Formula, Symmetry, System, Method, Remark, Result, measured
ZnPbSeTe, No. 160, on the lattice of HgZnSeTe, r2SCAN, -, softest optical mode frequency at q = 0 (negative if unstable) -44.38 cm⁻¹, -
Na5Sn2, R-3m, -, LDA, -, electronic density of states near the Fermi level (within about 0.2 eV) 0.232 states/eV per atom, -
zirconium vanadium carbide ZrVC, No. 11, on the lattice of NbVC, r2SCAN, -, calculated bandgap energy 0.00 eV, -
ordered In₀.₂₅Ga₀.₇₅P₀.₇₅Sb₀.₂₅, No. 160, -, r2SCAN, -, cell volume per atom 23.7 Å3/atom, -
Mo₄SiC₂P, No. 187, -, PET-OMAD-S (machine-learned potential), without LO-TO splitting, maximum zone-center phonon frequency (no LO-TO splitting) 603 cm⁻¹, -
ZrV3Ru4, Im-3m, -, r2SCAN, -, cell volume per atom 14.4 Å3/atom, -
NiSrSeO₆, No. 149, at 2 GPa, SG4, -, softest optical mode frequency at q = 0 (negative if unstable) 128.7 cm⁻¹, -
platinum diarsenide, No. 205, -, PBEsol, -, cell volume per atom 17.9 Å3/atom, volume = 17.70 Å³/atom (diffraction)
half-Heusler RhZrSb, -, -, PBEsol, -, cell volume per atom 20.4 Å3/atom, -
ordered CsK₀.₅Rb₀.₅Se, No. 115, -, PBEsol, -, me* 0.32 m_0, -
ordered CoNiGe₀.₅Si₀.₅, No. 99, -, PBEsol+SOC, -, magnetization M 0.12 Bohr magnetons per atom, -
francium gallium sulfide FrGaS₂, No. 15, -, r2SCAN+rVV10, -, me* 0.28 m_0, -
platinum manganese boride PtMn₃B₂, No. 42, -, PBEsol, -, formation energy per atom -0.27 eV atom⁻¹, -
neodymium copper phosphide NdCuP₂, No. 119, -, PBEsol+SOC, -, magnetization M 0.79 Bohr magnetons per atom, -
PbSn₂Ge₃Te₆, No. 1, -, WC, -, calculated bandgap energy 0.34 eV, -
Al₃In₄P₆As, No. 160, -, PET-OMAD-S (machine-learned potential), -, cell volume per atom 23.6 Å3/atom, -